DFT results

Formula; Space group; Method; MLIP-relaxed volume (no DFT relaxation) [A^3/atom]; Formation energy from a machine-learning potential on its own relaxed structure without DFT relaxation [eV per atom]; MLIP energy above competing phases (MLIP-relaxed structure, no DFT relaxation) [meV/atom]; experiment
BaSrCu4; P-6m2; a learned potential, on a structure that the potential relaxed and DFT didn't; 28.10; 0.079; 120; -
hexagonal Al3RuNi2Pr3; P-62m; a learned potential, on a structure that the potential relaxed and DFT didn't; 19.48; -0.499; 34; -
Sc3Co5Ge2; R-3m; a learned potential, on a structure that the potential relaxed and DFT didn't; 13.42; -0.434; 124; -
hexagonal CuPd2Sc3Sm3; P-62m; a learned potential, on a structure that the potential relaxed and DFT didn't; 23.06; -0.434; 45; -
hexagonal Ni2SbTe2; P6_3mc; a learned potential, on a structure that the potential relaxed and DFT didn't; 20.08; -0.231; 103; Ni2SbTe2 (P63/mmc): volume = 20.75 Å³/atom (diffraction)
orthorhombic PtLaCa; Pnma; a learned potential, on a structure that the potential relaxed and DFT didn't; 30.59; -0.682; 73; -
hexagonal NiLaLi; P-62m; a learned potential, on a structure that the potential relaxed and DFT didn't; 20.59; -0.117; 79; -
tetragonal Pd5Sr; P4/mmm; a learned potential, on a structure that the potential relaxed and DFT didn't; 16.87; -0.221; 137; Pd5Sr (P6/mmm): volume = 18.37 Å³/atom (diffraction)
hexagonal cadmium metaborate; P6_3; a learned potential, on a structure that the potential relaxed and DFT didn't; 8.59; -2.376; -7; -
rhombohedral Cu2V2Ti3C3; R3m; a learned potential, on a structure that the potential relaxed and DFT didn't; 11.73; -0.481; 90; -
rhombohedral PdNi8CaSr2; R-3m; a learned potential, on a structure that the potential relaxed and DFT didn't; 15.62; -0.112; 43; -
monoclinic Cr2Li4O5; C2/m; a learned potential, on a structure that the potential relaxed and DFT didn't; 8.37; -2.286; 27; -
monoclinic Nb6TiS8; P2/m; a learned potential, on a structure that the potential relaxed and DFT didn't; 16.01; -1.253; 20; -
triclinic Al2Li6SiO8; P1; a learned potential, on a structure that the potential relaxed and DFT didn't; 9.76; -2.824; 65; -
rhombohedral GaIrNiGe; R3; a learned potential, on a structure that the potential relaxed and DFT didn't; 13.47; -0.396; 37; -
orthorhombic magnesium indium oxide; Pmma; a learned potential, on a structure that the potential relaxed and DFT didn't; 12.53; -2.180; 82; -
tetragonal ScBaSb; I4/mmm; a learned potential, on a structure that the potential relaxed and DFT didn't; 32.03; -0.924; 49; -
HfTiSi3As; Cmcm; a learned potential, on a structure that the potential relaxed and DFT didn't; 15.97; -0.591; 52; -
Ba2Pd2Zn; P-3m1; a learned potential, on a structure that the potential relaxed and DFT didn't; 31.38; -0.513; 43; -
hexagonal BiBa3O; P6_3/mmc; a learned potential, on a structure that the potential relaxed and DFT didn't; 31.16; -1.672; 78; -
BaPtCd; P4/nmm; a learned potential, on a structure that the potential relaxed and DFT didn't; 26.44; -0.552; 56; -
tetragonal TiNaSb; I4/mmm; a learned potential, on a structure that the potential relaxed and DFT didn't; 23.67; -0.408; 143; -
cubic In2Pd6Pr3; Im-3m; a learned potential, on a structure that the potential relaxed and DFT didn't; 20.49; -0.802; 43; -
hexagonal NiMgCa; P-62m; a learned potential, on a structure that the potential relaxed and DFT didn't; 21.15; -0.094; 35; -
triclinic Al3Na3P4O16; P-1; a learned potential, on a structure that the potential relaxed and DFT didn't; 10.72; -2.845; 48; -
BaIr3B2; P6/mmm; a learned potential, on a structure that the potential relaxed and DFT didn't; 14.06; -0.380; 43; -
rhombohedral Er2Na3Cl9; R32; a learned potential, on a structure that the potential relaxed and DFT didn't; 26.90; -2.397; 18; -
orthorhombic LaCa6Ge4; Immm; a learned potential, on a structure that the potential relaxed and DFT didn't; 27.98; -0.569; 135; -
cubic Ni17Dy6Si6; Fm-3m; a learned potential, on a structure that the potential relaxed and DFT didn't; 13.83; -0.612; 56; -